Calculated properties

SCAN gives Sr2MoCrO6 (space group P4/mmm) (remark: not the ground state) a net magnetization of 0.26 μB/atom.

vdW-DF-cx gives Fe replacing vanadium in HfVTe4 (space group P2/m) (1 in 4) an electronic density of states near the Fermi level (within about 0.4 eV) of 0.617 states/eV per atom, a spin polarization ratio near the Fermi energy of 21.10 %, a total spin moment per cell of 6.13 μB and a max. atomic spin moment m_s of 1.948 μB.

PBEsol predicts that the neutral F interstitial in Sc4AlInN6 (space group C2/m) (48-atom cell) has a total spin moment per cell of 1 μB and a max. atomic spin moment m_s of 0.424 μB.

PBE gives MgZnSiGeO6 (space group R3) a VRH shear modulus G of 84.95 GPa, a VRH-averaged elastic modulus E of 218.9 GPa, a stiffness matrix element C11 of 369.9 GPa, a stiffness matrix element C12 of 140.2 GPa, a stiffness matrix element C13 of 72.88 GPa and a stiffness matrix element C33 of 273.6 GPa.

PBE predicts that ScNbO4 (space group Cmc21) has a calculated VBM–CBM gap of 2.95 eV. Measurements on ScNbO4 (monoclinic wolframite-type, P2/c) find a band gap of 4.8 eV (powder, UV-vis diffuse reflectance).

PBEsol predicts that a (100)-oriented ordered Cs0.5Rb0.5O surface (space group Imm2) (8.4 Å film) has an EA of 0.93 eV.

r2SCAN predicts that a (0001)-oriented WRh3 surface (space group P63/mmc) (10.8 Å film) has a work function φ of 5.23 eV.

LDA predicts that MgSiO3 (space group C2/m) has a reciprocal of the direction-averaged inverse hole effective mass of 2.563 m_0.

PBE gives Cl replacing Br in Na2BrF (space group P4/mmm) (1 in 8) a lattice parameter a of 3.913 Å, a cell length c of 5.463 Å, an average distance from the dopant site to its 6 nearest neighbors of 2.687 Å and a relative variation of the volume per atom of -1.587 %.

PBE predicts that a (100)-oriented Au3In surface (space group Pmmn) (9.4 Å film) has an electronic density of states near the Fermi level (within about 0.2 eV) of 0.357 states/eV per atom.

PBE predicts that the neutral In vacancy in InP (32-atom cell) (remark: doubtful: the moment doesn't fit the electron count, so bands are partly filled on this k-mesh) has a total spin moment per cell of 1.889 μB and a max. atomic spin moment m_s of 0.197 μB.

PBEsol predicts that a (100)-oriented Mn2AlB2 MAB phase surface (7.2 Å film) has a net magnetization of 0.59 μB/atom.

PBE+D3(BJ) predicts that I replacing Te in PtTe2 (space group P-3m1) (1 in 18) has an electronic density of states near the Fermi level (within about 0.4 eV) of 0.412 states/eV per atom.

MACE-MPA-0 (machine-learned potential) gives a (100)-oriented Au5CuSn6 surface (space group C2/m) (13.2 Å film) an E_surf of 0.54 J m⁻².

BLYP+D3(BJ) predicts that Cl replacing Se in ordered MgS0.5Se0.5 (space group P-4m2) (1 in 8) (remark: doubtful: it includes the strain energy of another functional's geometry) has a substitution energy of 1.41 eV.

PBEsol gives a (10-10)-oriented ZnO surface (5.6 Å film) an IP of 5.85 eV. Experimentally, it has an ionisation energy of 7.82 eV ((10-10) face).